Simulation summary

Formula, Space group, System, measured, Functional, Remark, Result
Ni6In2C, Fm-3m, "(111) surface, 8.6 Å film", -, r2SCAN+rVV10, -, vacuum work function 4.9 eV
B11 TiAu, -, "(100) surface, d_slab = 6.6 Å", -, HISS, doubtful: it includes the strain energy of another functional's geometry, E_surf 2.1 J m-2
orthorhombic La-Ir-Pt-Ga compound La₂IrPt₃Ga₄, No. 21, "zinc substitutional on gallium (site 2 of 3), 1 out of 12", -, rev-vdW-DF2, -, mean density of states in a window of roughly ±0.4 eV centred on E_F 0.566 states/eV per atom
tetragonal Ta-Nb-Mo compound TaNb₂Mo₅, No. 139, "neutral interstitial hydrogen atom, 32 atoms per supercell, pure elements as reference", -, vdW-DF2, doubtful: it includes the strain energy of another functional's geometry, formation energy E_f 0.6 eV
orthorhombic barium copper silicide BaCu₂Si, No. 59, "(100) surface, d_slab = 6.2 Å", -, r²SCAN, -, mean NN distance 2.566 Å; slab thickness between the outermost nuclei 5.309 Å; shortest interatomic distance d_min 2.353 Å
HgP2, P63/mmc, "(11-20) surface, 8.2 Å film", -, r²SCAN, doubtful: it includes the strain energy of another functional's geometry, E_surf 0.5 J m-2
cubic Tl₂GeF₆, No. 225, "oxygen substitutional on fluorine, 1 out of 24", -, HSE, doubtful: it includes the strain energy of another functional's geometry, energy of substitution 4.0 eV
Ir-In compound Ir₂In₅, -, "(001) thin film, around 11 Å in thickness", -, HISS, -, vacuum work function 4.1 eV
hexagonal hafnium silicide Hf₅Si₃, No. 193, "iron substitutional on silicon, 8.33% Fe-doped", -, DFT-LDA, -, mean density of states in a window of roughly ±0.4 eV centred on E_F 0.634 states/eV per atom; spin polarisation near the Fermi level -0.21 %; M_tot per cell 0.203 μ_B; largest local magnetic moment (spin contribution) 0.179 μ_B
tetragonal Ag-Cu compound Ag₅Cu₃, No. 107, "(100) surface, d_slab = 3.9 Å", -, r²SCAN, doubtful, mean density of states in a window of roughly ±0.2 eV centred on E_F 0.263 states/eV per atom
cubic Nb-Fe-Co-Ga compound NbFeCoGa, No. 216, -, -, MS2, -, mean density of states in a window of roughly ±0.4 eV centred on E_F 0.466 states/eV per atom; spin polarisation near the Fermi level 93.24 %; largest local magnetic moment (spin contribution) 0.862 μ_B
hexagonal Zr₄AlC₂Sb, No. 187, -, -, PET-MAD-S 1.6 (machine-learned potential), -, cell volume per atom 18 Å³ per atom
α-Cu3V2O8, P-1, -, "band gap 2.18 eV (powder, diffuse reflectance)", r2SCAN+rVV10, -, calculated widest band gap in the vicinity of the Fermi level 0.721 eV; calculated energy gap between occupied and unoccupied states 0.721 eV
cubic Mg-Y-Ni-Cu compound MgYNiCu, No. 216, "(110) surface, d_slab = 9.2 Å", -, r2SCAN+rVV10, -, E_surf 1.2 J m-2
orthorhombic TbSeO₃Cl, No. 62, "(010) surface, d_slab = 7.0 Å", -, HSE, -, calculated VBM–CBM gap 5.8 eV
monoclinic lead cadmium iodide PbCdI₄, No. 12, "atomically thin sheet, layer count 2", -, rVV10, -, hole effective mass (harmonic mean over directions) 0.733 m_e
monoclinic NbMo₃S₇Se, No. 6, "bismuth substitutional on molybdenum (next to 6 S), 1 out of 6", -, vdW-DF-cx, -, mean density of states in a window of roughly ±0.4 eV centred on E_F 0.220 states/eV per atom
cubic potassium sodium iridium hydride K₂NaIrH₆, No. 225, "(110) surface, d_slab = 11.3 Å", -, HSE, -, slab thickness between the outermost nuclei 10.73 Å; shortest interatomic distance d_min 1.641 Å
tetragonal Ca-Sc-Zn compound CaSc₄Zn₅, No. 123, "(101) surface, d_slab = 6.6 Å", -, GGA-PBEsol, -, vacuum work function 3.4 eV
orthorhombic lanthanum oxide LaO₂, No. 71, "barium substitutional on lanthanum, 1 out of 10", -, GGA-PBEsol, doubtful, M_tot per cell 0.554 μ_B; largest local magnetic moment (spin contribution) 0.037 μ_B
Sc5Ag4Al, P4/mmm, "(110) surface, 9.6 Å film", -, HSE12, -, mean density of states in a window of roughly ±0.2 eV centred on E_F 0.572 states/eV per atom
monoclinic Lu₄B₃C₄, No. 10, "selenium substitutional on carbon (site 2 of 2), 1 out of 16", -, GGA-PBEsol, -, energy of substitution 1.0 eV
trigonal sodium rhodium sulfide NaRhS₂, No. 164, -, -, rev-vdW-DF2, -, calculated VBM–CBM gap 0.9 eV
L21 GdAu₂In, -, "neutral vacant gold site, 32 atoms per supercell", -, BEEF-vdW, -, mean density of states in a window of roughly ±0.4 eV centred on E_F 0.768 states/eV per atom; spin polarisation near the Fermi level -46.71 %; M_tot per cell 56.48 μ_B; largest local magnetic moment (spin contribution) 6.768 μ_B
monoclinic gadolinium niobium oxide GdNbO₄, No. 15, -, -, GGA-PBEsol, -, largest local magnetic moment (spin contribution) 6.874 μ_B
monoclinic strontium scandium silver telluride SrScAgTe₃, No. 11, "(100) surface, d_slab = 16.2 Å", -, r²SCAN, -, IP 5.4 eV
hexagonal Hf-Cu-Al compound HfCu₂Al, No. 194, "germanium substitutional on aluminum, 1 out of 8", -, r²SCAN, -, mean density of states in a window of roughly ±0.4 eV centred on E_F 0.324 states/eV per atom
tetragonal cadmium tin selenide Cd₄SnSe₅, No. 139, "(001) surface, d_slab = 14.2 Å", -, HISS, -, calculated VBM–CBM gap 0.0 eV
tetragonal bismuth aluminum oxide BiAlO₃, No. 99, "germanium substitutional on bismuth, 1 out of 8", -, rVV10, -, M_tot per cell 1 μ_B; largest local magnetic moment (spin contribution) 0.322 μ_B
tetragonal Cu₂ZnGeTe₄, No. 82, "manganese substitutional on zinc, 1 out of 4", -, HSE, -, energy of substitution -0.1 eV
trigonal Ni-Cu-Ga compound Ni₃Cu₂Ga, No. 164, "platinum substitutional on copper, 1 out of 12", -, GGA-PBEsol, -, a-axis lattice constant 3.984 Å; lattice parameter c 4.898 Å; average distance from the dopant site to its 14 nearest neighbors 2.632 Å; atomic volume change ΔΩ/Ω_0 1.217 %
tetragonal ordered Ga₀.₆Al₀.₄As, No. 119, "(100) surface, d_slab = 4.0 Å", -, GGA-PBEsol, -, E_surf 0.6 J m-2